{"compound": "coesite (silicon(IV) oxide)", "system": "+1% (100) biaxial strain", "method": "DFT-r2SCAN", "lattice constant a [Å]": 7.138, "unit cell dimension b [Å]": 12.53, "cell length c [Å]": 7.208, "density [g/cc]": 2.855, "⟨dNN⟩ [Å]": 1.615, "minimum distance from Si to its nearest neighbors [Å]": 1.607, "expt.": "SiO2 (C2/c): a = 7.146, b = 12.392, c = 7.178 Å (single crystal, single-crystal X-ray diffraction, on the paper's own axes); unstrained SiO2 (α tridymite, C2/c): density = 2270 kg/m³"}
{"compound": "ZrTa5B6", "space_group": "C2/m", "system": "-1% (001) biaxial strain", "method": "DFT-r2SCAN", "lattice constant a [Å]": 10.77, "unit cell dimension b [Å]": 3.242, "cell length c [Å]": 9.276, "density [g/cc]": 11.97, "⟨dNN⟩ [Å]": 2.284, "minimum distance from Ta to its nearest neighbors [Å]": 2.268}
{"compound": "Y4Hf2As5P", "space_group": "Cm", "system": "-1.2% uniaxial strain along [010]", "method": "DFT-r2SCAN", "lattice constant a [Å]": 20.90, "unit cell dimension b [Å]": 3.927, "cell length c [Å]": 6.901, "density [g/cc]": 6.958, "⟨dNN⟩ [Å]": 2.771, "minimum distance from Y to its nearest neighbors [Å]": 2.828}
{"compound": "Cr2CdC", "space_group": "Cm", "system": "spins up-up-down", "method": "DFT-PBEsol", "lattice constant a [Å]": 4.966, "unit cell dimension b [Å]": 2.868, "cell length c [Å]": 6.914, "density [g/cc]": 7.935, "⟨dNN⟩ [Å]": 2.172}
{"compound": "1T'-TaTe2", "space_group": "C2/m", "system": "at 3 GPa", "method": "r²SCAN+D3(BJ)", "lattice constant a [Å]": 14.36, "unit cell dimension b [Å]": 3.613, "cell length c [Å]": 9.189, "density [g/cc]": 9.690, "⟨dNN⟩ [Å]": 2.721, "minimum distance from Ta to its nearest neighbors [Å]": 2.651, "expt.": "TaTe2 (C2/m): a = 14.76, b = 3.63, c = 9.32 Å (X-ray diffraction at room temperature, on the paper's own axes); TaTe2 (C2/m) at ambient pressure: density = 9.4 g/cm³"}
{"compound": "CuTiNS", "space_group": "R-3m", "system": "at 8 GPa", "method": "DFT-r2SCAN", "lattice constant a [Å]": 3.447, "cell length c [Å]": 28.37, "density [g/cc]": 5.375, "⟨dNN⟩ [Å]": 2.117, "minimum distance from Ti to its nearest neighbors [Å]": 1.979, "distance from Ti to its farthest first-shell neighbor [Å]": 2.019}
{"compound": "Rh6CuNiAl4", "space_group": "I4/mmm", "system": "+2.4% (001) biaxial strain", "method": "DFT-PBEsol", "lattice constant a [Å]": 4.290, "cell length c [Å]": 17.21, "density [g/cc]": 8.889, "⟨dNN⟩ [Å]": 2.566, "minimum distance from Al to its nearest neighbors [Å]": 2.551, "distance from Al to its farthest first-shell neighbor [Å]": 3.034}
{"compound": "Ir8Ni", "space_group": "I4/mmm", "system": "+1% (110) biaxial strain", "method": "DFT-r2SCAN", "lattice constant a [Å]": 8.111, "cell length c [Å]": 3.863, "density [g/cc]": 20.87, "⟨dNN⟩ [Å]": 2.697, "minimum distance from Ir to its nearest neighbors [Å]": 2.695, "distance from Ir to its farthest first-shell neighbor [Å]": 2.741}
{"compound": "C9H3Cl2NO2S", "space_group": "C2/c", "method": "HSE06+D3", "lattice constant a [Å]": 18.23, "unit cell dimension b [Å]": 5.825, "cell length c [Å]": 19.31, "density [g/cc]": 1.776, "⟨dNN⟩ [Å]": 1.318, "β (conventional cell) [deg]": 108.5, "expt.": "a = 18.03 Å (single crystal, 120 K, single-crystal X-ray diffraction, on the paper's own axes)"}
{"compound": "Rb2PbI4", "space_group": "C2/m", "method": "DFT-r2SCAN", "lattice constant a [Å]": 15.04, "unit cell dimension b [Å]": 4.812, "cell length c [Å]": 10.08, "density [g/cc]": 4.553, "⟨dNN⟩ [Å]": 3.379, "β (conventional cell) [deg]": 117.7}
{"compound": "PbZn2O3", "space_group": "Immm", "system": "at 2.5 GPa", "method": "DFT-HSE06", "lattice constant a [Å]": 3.348, "unit cell dimension b [Å]": 4.236, "cell length c [Å]": 10.50, "density [g/cc]": 8.607, "⟨dNN⟩ [Å]": 2.115, "minimum distance from Zn to its nearest neighbors [Å]": 1.976}
{"compound": "ScFeSi", "space_group": "Pnma", "method": "DFT-r2SCAN", "lattice constant a [Å]": 6.530, "unit cell dimension b [Å]": 4.032, "cell length c [Å]": 6.596, "density [g/cc]": 4.930, "⟨dNN⟩ [Å]": 2.431}
{"compound": "ordered Mg0.2Hg0.4Zn0.4Te", "space_group": "Imm2", "method": "DFT-HSE06", "lattice constant a [Å]": 4.496, "unit cell dimension b [Å]": 4.502, "cell length c [Å]": 32.00, "density [g/cc]": 6.123, "⟨dNN⟩ [Å]": 2.746}
{"compound": "CsCl-type burnt lime", "system": "6 GPa", "method": "DFT-HSE06", "lattice constant a [Å]": 2.870, "density [g/cc]": 3.940, "⟨dNN⟩ [Å]": 2.485, "minimum distance from Ca to its nearest neighbors [Å]": 2.485, "distance from Ca to its farthest first-shell neighbor [Å]": 2.485, "volumetric change [%]": -4.519, "expt.": "CaO (cubic, Fm-3m) at ambient pressure: density = 3.34 g/cm³ (298 K)"}
{"compound": "hcp aluminium", "space_group": "P6_3/mmc", "system": "ε_[0001] = -1.6%, uniaxial", "method": "DFT-r2SCAN", "remark": "doubtful: the k-mesh, or the interpolation on it, may be too coarse", "lattice constant a [Å]": 2.826, "⟨dNN⟩ [Å]": 2.803, "minimum distance from Al to its nearest neighbors [Å]": 2.803, "distance from Al to its farthest first-shell neighbor [Å]": 2.826, "average lateral strain [%]": 0.184}
{"compound": "CsMnFeCl6", "space_group": "P312", "method": "DFT-r2SCAN", "remark": "not the ground state", "lattice constant a [Å]": 6.419, "cell length c [Å]": 7.849, "density [g/cc]": 2.705, "⟨dNN⟩ [Å]": 2.534}
{"compound": "Ba2TlPCl2", "space_group": "P-6m2", "system": "-2.25% uniaxial strain along [1-100]", "method": "DFT-r2SCAN", "lattice constant a [Å]": 4.435, "cell length c [Å]": 11.98, "density [g/cc]": 4.651, "⟨dNN⟩ [Å]": 3.189, "minimum distance from P to its nearest neighbors [Å]": 3.144, "distance from P to its farthest first-shell neighbor [Å]": 3.155}
{"compound": "3R-gallium monoselenide", "method": "HSE06+D3", "lattice constant a [Å]": 3.762, "cell length c [Å]": 24.50, "density [g/cc]": 4.932, "⟨dNN⟩ [Å]": 2.454, "minimum distance from Se to its nearest neighbors [Å]": 2.458, "distance from Se to its farthest first-shell neighbor [Å]": 2.459, "expt.": "a = 3.747, c = 23.91 Å (γ); GaSe (phase not stated): density = 5 g/cm³"}
{"compound": "barium cuprate (BaCuO2)", "space_group": "Cmmm", "system": "ε_[010] = +0.8%, uniaxial", "method": "DFT-r2SCAN", "lattice constant a [Å]": 5.659, "unit cell dimension b [Å]": 11.66, "cell length c [Å]": 3.715, "density [g/cc]": 6.308, "⟨dNN⟩ [Å]": 2.153, "minimum distance from Ba to its nearest neighbors [Å]": 2.685}
{"compound": "ferric antimonate (FeSbO4)", "space_group": "I4_1md", "method": "DFT-PBEsol", "lattice constant a [Å]": 6.535, "cell length c [Å]": 6.187, "density [g/cc]": 6.075, "⟨dNN⟩ [Å]": 1.982, "expt.": "FeSbO4 (rutile, P42/mnm): density = 6 g/cm³ (powder)"}
{"compound": "Sn8GePb7", "space_group": "P-4", "system": "1 GPa", "method": "DFT-r2SCAN", "lattice constant a [Å]": 6.625, "cell length c [Å]": 13.27, "density [g/cc]": 7.051, "⟨dNN⟩ [Å]": 2.825, "minimum distance from Pb to its nearest neighbors [Å]": 2.758, "distance from Pb to its farthest first-shell neighbor [Å]": 2.955}
{"compound": "alpha-perfluoromethane", "system": "2 GPa", "method": "HSE06+D3", "lattice constant a [Å]": 8.121, "unit cell dimension b [Å]": 4.051, "cell length c [Å]": 7.873, "density [g/cc]": 2.576, "⟨dNN⟩ [Å]": 1.324, "minimum distance from C to its nearest neighbors [Å]": 1.323, "expt.": "CF4 (C2/c): a = 8.435, b = 4.32, c = 8.48 Å (diffraction, on the paper's own axes)"}
{"compound": "C12H4N4S3", "space_group": "Pna21", "method": "r²SCAN+D3(BJ)", "remark": "doubtful: two programs disagree under rVV10", "lattice constant a [Å]": 7.169, "expt.": "a = 7.227, b = 18.902, c = 8.36 Å (173 K, diffraction, on the paper's own axes)"}
{"compound": "rock-salt hafnium(III) nitride", "system": "ε_[111] = +1.2%, uniaxial", "method": "DFT-r2SCAN", "lattice constant a [Å]": 4.533, "density [g/cc]": 13.73, "⟨dNN⟩ [Å]": 2.266, "minimum distance from Hf to its nearest neighbors [Å]": 2.266, "distance from Hf to its farthest first-shell neighbor [Å]": 2.266, "average lateral strain [%]": -0.359, "expt.": "unstrained HfN (B1 (NaCl), Fm-3m): a = 4.524 Å; unstrained HfN (cubic, Fm-3m): density = 13.9 g/cm³"}